DFT results

In experiments on Sn (Fd-3m), the volume is 34.19 Å³/atom (diffraction). We ran DFT-r2SCAN on α-Sn in Fd-3m and found that its volume is 35.4 Å³/atom.
We ran GFN1-xTB (tight binding) on ordered Si0.5Sn0.5 in Pmma (uniaxial strain ε = -3% along [010]) and found that its volume is 26.7 Å³/atom.
We ran GW (G0W0 from PBE) on ordered AlP0.5As0.5 in P3m1 (under biaxial strain of +1.5% in the (0001) plane) and found that its calculated band gap is 2.07 eV.
We ran PET-OMat-S (machine-learned potential) on TiNbTaN3 in P-6m2 (uniaxial strain ε = +1% along [11-20]) and found that its volume is 10.5 Å³/atom.
We ran PW91 on ordered LiTa0.5Nb0.5O3 in C2 (uniaxial strain ε = +3% along [001]) (remark: doubtful) and found that its electron effective mass is 5.93 m_e.
We ran PBE+D3(BJ) on Mg2PCl in R3m and found that its volume is 25.0 Å³/atom.
We ran DFT-PBE on ScBr2 in Fm-3m and found that its volume is 26.3 Å³/atom.
When Zr2NbCN2 in Immm is calculated with revPBE, the density of states within about 0.2 eV of the Fermi level is 0.348 states/eV per atom.